Calculated properties

When substitutional P on the S site (PS) (site 5 of 6) in PtZrHfS₆ [P3m1] (1 in every 24 substituted) is calculated with HISS, the theoretical largest spacing between adjacent energy levels near the Fermi level is 1.014 eV, the theoretical highest occupied to lowest unoccupied eigenvalue gap is 1.014 eV, the M_tot per cell is 1 μ_B and the largest on-site spin moment is 0.329 μ_B. We ran r²SCAN on the (110) Ir₂Y₃Mg surface [P4/mmm] (9.8 Å thick film) and found that its vacuum work function is 3.43 eV. When substitutional Te on the Se site (TeSe) (site 2 of 5) in Sn₄TaSe₁₀ [P3̄m1] (1 in every 30 substituted) is calculated with HISS (remark: doubtful), the mean density of states in a window of roughly ±0.4 eV centred on E_F is 0.167 states/eV per atom. When Bi₂Sb₂AsP₃ [Cm] is calculated with r²SCAN, the ΔH_f is 0.07 eV per atom. When the (110) surface of AcOH [F-43m] (4.1 Å film) is calculated with r²SCAN, the E_vac − E_CBM is 0.79 eV. We ran DFT-LDA on substitutional Ag on the Ni site (AgNi) (site 1 of 4) in Ni₇Fe [P6̄m2] (dopant: Ag, 3.57%) (remark: doubtful: differences from other cells or methods may come from unequal k-meshes, smearings or other settings) and found that its mean density of states in a window of roughly ±0.4 eV centred on E_F is 1.492 states/eV per atom, its spin polarization near E_F is -55.11 % and its M_tot per cell is 25.57 μ_B. We ran TM on substitutional Hf on the Zr site (HfZr) (14-fold site) in Zr₅Si₃ [Fmmm] (1 in every 20 substituted) (remark: doubtful: it includes the strain energy of another functional's geometry) and found that its substitution energy E_sub is 0.14 eV. When the (010) surface of ZrVS4 [Pc] (12.0 Å film) is calculated with r²SCAN, the mean NN distance is 2.343 Å, the z_max − z_min of the slab's atomic positions is 11.95 Å and the minimum atomic pair distance r_min is 2.197 Å. When a neutral P-site vacancy (VP) (next to 2 Ga and 2 In) in Ga₃InP₂As₂ [Pmm2] (supercell size: 32 atoms) is calculated with GGA-PBEsol, the theoretical largest spacing between adjacent energy levels near the Fermi level is 0.279 eV and the theoretical highest occupied to lowest unoccupied eigenvalue gap is 0.000 eV. When half-Heusler RhZrSb is calculated with GAM, the cell volume per atom is 21.1 Å³/atom. When the (110) Cd₂SeTe surface [Pmc2₁] (11.5 Å thick film) is calculated with HSE12s+SOC, the theoretical bandgap is 1.89 eV. When a neutral Ag-on-Hf antisite defect (AgHf) in ZnAgHf [P6̄2m] (27-atom host supercell, chemical potentials taken from the elemental phases) is calculated with r2SCAN+SOC (remark: doubtful: it includes the strain energy of another functional's geometry), the energy of formation is 0.78 eV. Experiment gives In5P2As3 (alloy, F-43m) a band gap of 0.79 eV (film, 77 K, photoluminescence). We ran HSE on the (100) In₅P₂As₃ surface [C2] (14.2 Å thick film) and found that its theoretical bandgap is 1.36 eV. When AlGa₄In [C2/m] is calculated with GGA-PBEsol, the cell length a is 6.865 Å, the b is 4.806 Å, the cell parameter along the c axis is 7.161 Å, the crystallographic density D_x is 5.994 g/cc, the mean NN distance is 2.685 Å and the interaxial angle β in the conventional cell is 99.37 degrees. We ran OFR2 on WMo14Al [P4/mmm] and found that its mean density of states in a window of roughly ±0.4 eV centred on E_F is 0.583 states/eV per atom. When substitutional Ta on the Ca site (TaCa) (11-fold site) in AuCa₂Ge₂ [C2/m] (1 in every 12 substituted) is calculated with GGA-PBEsol, the mean density of states in a window of roughly ±0.4 eV centred on E_F is 0.320 states/eV per atom.